crystal	symmetry	case	method	remark	result	experimental value
monoclinic ordered SnPtS3.5Se0.5	Cm, No. 8	+3% strain applied along the [100] axis	r2SCAN+D3(BJ)	-	lattice constant a 13.57 Å; lattice constant b 3.610 Å; lattice constant c 12.47 Å; density 5.834 g/cm³; mean distance to the nearest neighbour 2.452 Å; shortest distance from Pt to its first shell of neighbours 2.387 Å	-
rhombohedral In2Li4PbSn	R-3m, No. 166	keeping the Li4Cd2PbSn lattice	DFT-PBE	-	density of states within about 0.2 eV of the Fermi level 0.313 states/eV per atom	-
monoclinic O3Pb2	P2_1/c, No. 14	-	HSEsol	-	computed smallest direct gap 2.098 eV	-
monoclinic CoIr2RuSi8	P2/m, No. 10	-	DFT-PBE	-	volume 15 Å³/atom	-
Li6MnCl8	Fm-3m	-	RPBE	-	shear modulus (Hill average) 15.19 GPa; Young's modulus (Hill average) 37.36 GPa; elastic constant C11 38.31 GPa; elastic constant C12 15.45 GPa; elastic constant C44 18.37 GPa; largest spin moment on one atom 4.646 μB	-
trigonal GeSi2	P3m1, No. 156	-1% strain applied along the [0001] axis	WC	-	computed band gap 0.4 eV	-
α-AlNaO2	R-3m, No. 166	-	HSE06@PBE	-	computed band gap 6.5 eV	-
tetragonal Al2CoNi	P4/mmm, No. 123	-	DFT-PBE	-	volume 12 Å³/atom	-
hexagonal C2Mo	P6_222, No. 180	-	DFT-r2SCAN	-	formation energy 1.2 eV/atom	-
hexagonal ordered W0.5Mo0.5SSe	P-6m2, No. 187	+1% biaxial (0001) strain at constant perpendicular cell length	GFN1-xTB (tight binding)	doubtful: it relaxed to a cell whose proportions differ from the given one's by over 8%	energy relative to the unstrained cell 2.173 meV/atom; mean in-plane stress, positive in tension 1.891 GPa	-
rhombohedral CsCuF2	R-3m, No. 166	-	SevenNet-0 (machine-learned potential)	-	volume 18 Å³/atom	-
TiHfGe2Si2	C2	-	DFT-PBE	-	density of states within about 0.2 eV of the Fermi level 0.352 states/eV per atom	-
LiMnF3	P6322	-	DFT-HSE06	not the ground state	computed band gap 5.0 eV	-
TiSe2	-	sheet	rev-vdW-DF2	-	work function 5.5 eV	-
Y2TaNbO8	C222	-	HSE06@PBE	-	computed smallest direct gap 4.012 eV	-
rhombohedral ordered KCl0.5Br0.5	R-3m, No. 166	under biaxial strain of +1% in the (0001) plane	AM05	doubtful	hole mass (harmonic mean over directions) 1.843 m_e	-
ScN	F-43m	on the lattice of InN	DFT-PBEsol	-	bulk modulus 96 GPa	ScN (Fm-3m): bulk modulus = 221 GPa (powder, synchrotron XRD in a diamond anvil cell to 53.9 GPa)
cubic ordered Ba0.5Sr0.5RuO3	Fm-3m, No. 225	under biaxial strain of -1.5% in the (111) plane	DFT-r2SCAN	-	magnetic moment 0.4 μB/atom	-
trigonal ordered ZnS0.5Se0.5	P3m1, No. 156	under biaxial strain of -4.5% in the (0001) plane	DFT-PBE	without LO-TO splitting	highest zone-center phonon 301 cm-1	-
hexagonal GaN2Y	P-6m2, No. 187	-	DFT-PBE	-	lowest optical phonon at the zone centre (negative if imaginary) -273.3 cm⁻¹	-
rhombohedral GaInO3	R32, No. 155	-	DFT-r2SCAN	doubtful: it includes the strain energy of another functional's geometry	formation energy -1.9 eV/atom	-
K2MgHfO4	C2/m	+1% uniaxial strain along [001]	DFT-PBEsol	-	electron effective mass 0.76 m_e	-
hexagonal BiInO2	P6_3/mmc, No. 194	-	DFT-PBE	-	volume 20 Å³/atom	-
WSe3	Pm-3m	-	PET-MAD-S 1.6 (machine-learned potential)	without LO-TO splitting	highest zone-center phonon 233 cm-1	-